Simulation summary

formula & space group & case & theory & remark & result & measured \\
\hline
Ni2KPBr & I4mm, tetragonal & at 1 GPa & WC & - & density of electronic states g(E) within roughly 0.2 eV on either side of the Fermi level 0.702 states/eV per atom & - \\
Al2GaYN4 & P-42m, tetragonal & on the lattice of ScGaAl2N4 & PET-OMat-S (machine-learned potential) & - & arithmetic mean of the Voigt and Reuss shear moduli 45.35 GPa; Young's modulus E in the Hill approximation 126.5 GPa; C11 241.9 GPa; C12 174.4 GPa; C13 178.0 GPa; C33 245.7 GPa & - \\
Ca3P2 & P-3m1 & -1% uniaxial strain along [11-20] & DFT-PBEsol & - & lattice parameter a 4.686 angstrom; unit-cell parameter c 6.703 angstrom; ρ 2.381 g/cm3; mean nearest-neighbour distance 2.853 angstrom; minimum first-shell coordination distance d_min of Ca 2.796 angstrom; distance from calcium to the furthest atom in its first coordination sphere 3.509 angstrom & unstrained Ca3P2 (tetragonal): density 2.51 g/cm³ (288 K) \\
Mg2PdIn & F-43m & - & DFT-PBEsol & - & cell volume per atom 18 Å³/atom & - \\
δ-WN & P-6m2 & - & DFT (LDA) & without LO-TO splitting & maximum zone-center phonon frequency (no LO-TO splitting) 506 cm^-1 & - \\
Mg3HgS2Se2 & P3m1, trigonal & - & DFT (LDA) & - & calculated min. direct gap 1.035 eV & - \\
CrLaGe3 & P6_3/mmc, hexagonal & +3% biaxial strain in the (11-20) plane & PET-OMat-S (machine-learned potential) & - & cell volume per atom 20 Å³/atom & unstrained CrLaGe3 (P63/mmc): volume 19.20 Å³/atom (295 K, diffraction) \\
Rb2TlBiCl6 & Fm-3m & - & DFT-PBEsol & - & conduction-band effective mass 0.27 mₑ & - \\
1T-platinum diselenide & P-3m1, trigonal & +0.8% biaxial strain in the (0001) plane & PBE+D3(BJ) & without LO-TO splitting & maximum zone-center phonon frequency (no LO-TO splitting) 214 cm^-1 & - \\
ZrIn2PbO6 & R32, rhombohedral & - & DFT-PBE & - & calculated min. direct gap 2.175 eV & - \\
NaSbSe2 & R-3m, rhombohedral & - & DFT-PBEsol & - & bulk modulus B 39 GPa & - \\
ZrHfN & Pm, monoclinic & -1.5% biaxial strain in the (001) plane & DFT-PBEsol & - & cell volume per atom 15 Å³/atom & - \\
Al4Ni2PtCo & I4/mmm, tetragonal & -1% biaxial strain in the (001) plane & EAM (force field) & - & cell volume per atom 13 Å³/atom & - \\
antiperovskite AlGd3C & - & +0.5% biaxial strain in the (001) plane & DFT (LDA) & - & total magnetic moment per atom 4.3 μB per atom & - \\
HfSnW2N4O4 & Cm & - & DFT-r2SCAN & doubtful: it includes the strain energy of another functional's geometry & E_form -1.4 eV per atom & - \\
Al2CuCo & P4/mmm, tetragonal & - & PET-OMat-S (machine-learned potential) & - & C44 111.2 GPa; polycrystalline Poisson's ratio ν (Hill average) 0.295; polycrystalline longitudinal sound velocity 6.233 km s⁻¹; aggregate shear-wave velocity VS 3.358 km s⁻¹; Debye temperature derived from elastic moduli 481.6 K & - \\
SnGe2N4 & R3m, rhombohedral & - & DFT-PBEsol & - & lattice parameter a 6.006 angstrom; unit-cell parameter c 14.88 angstrom; ρ 6.858 g/cm3; mean nearest-neighbour distance 1.981 angstrom; minimum first-shell coordination distance d_min of N 1.924 angstrom; distance from nitrogen to the furthest atom in its first coordination sphere 2.138 angstrom & - \\
NiScLaO4 & I4mm, tetragonal & at 4 GPa & DFT-PBEsol & - & relative volume change -2.296 % & - \\
Al2LaNaGe2 & Pmm2, orthorhombic & - & DFT-PBE & - & cell volume per atom 24 Å³/atom & - \\
B2 RuAl & Pm-3m & - & DFT-r2SCAN & - & cell volume per atom 13 Å³/atom & volume 13.39 Å³/atom (diffraction) \\
zinc metastannate (ZnSnO3) & R3c, rhombohedral & - & DFT-r2SCAN & doubtful: it includes the strain energy of another functional's geometry & E_form -1.8 eV per atom & - \\
Zn2NiMn & P4/mmm, tetragonal & - & DFT (LDA) & - & cell volume per atom 12 Å³/atom & - \\
AlCu7 & P2/m, monoclinic & - & DFT-PBEsol & - & total density of states (TDOS) at EF 0.323 states/eV per atom & - \\
AgCaAs & P6_3/mmc, hexagonal & - & DFT-r2SCAN & - & cell volume per atom 22 Å³/atom & AgCaAs (P-62m): volume 21.32 Å³/atom (diffraction) \\
HgCd2Mg2S5 & R3m, rhombohedral & - & DFT-HSE06 & - & calculated band gap 2.0 eV & - \\
Ni3Mn6BaP5 & P6_3/mmc, hexagonal & - & DFT-PBE & - & lattice parameter a 6.763 angstrom; unit-cell parameter c 10.24 angstrom & - \\
Co3Mn2La & P6/mmm, hexagonal & - & DFT-PBEsol & - & density of electronic states g(E) within roughly 0.2 eV on either side of the Fermi level 1.132 states/eV per atom; degree of spin polarisation around EF 13.03 %; largest atomic spin magnetic moment 2.573 μ_B & - \\
BTO (BaTiO3) & C222_1, orthorhombic & +2.4% biaxial strain in the (001) plane & DFT-PBEsol & - & distance from barium to the furthest atom in its first coordination sphere 3.049 angstrom; strain perpendicular to the (001) plane -0.989 % & - \\
ferrous oxide (FeO) & Fm-3m, cubic & - & LAK & - & cell volume per atom 10 Å³/atom & volume 10.12 Å³/atom (298 K, diffraction) \\
molybdenum (Mo) & Fm-3m, cubic & - & MEAM (force field) & - & cell volume per atom 16 Å³/atom & Mo (Im-3m): volume 15.59 Å³/atom (diffraction) \\
SnZrHfSe6 & - & isolated sheet, +4.5% biaxial strain in its plane & DFT-PBEsol & - & VBM depth below vacuum 6.1 eV & - \\
β-indium(III) iodide & - & - & rev-vdW-DF2 & - & cell volume per atom 43 Å³/atom & - \\